Calculated properties

SnCdAg2S2Se2 in No. 5 / r²SCAN+D3(BJ) / calculated energy gap: 0.4 eV
TaInSr2O6 in No. 225, in the unit cell of Sr2FeTaO6 / HSE06 hybrid DFT / calculated energy gap: 6.2 eV; vs experiment: unstrained TaInSr2O6 (P21/c): band gap = 3.84 eV (powder, diffuse reflectance)
full-Heusler NbFe2Al in Fm-3m, -1% biaxial strain in the (110) plane / HSE06 hybrid DFT / density: 7.814 g/cm3 / mean NN distance: 2.506 Å / shortest Nb–X distance (X in the first shell): 2.507 Å / longest Nb–neighbour distance in the first coordination sphere: 2.531 Å / lattice strain perpendicular to the (110) planes: 0.520 %
AuSbTe in No. 15 / HSE06 hybrid DFT / calculated energy gap: 0.7 eV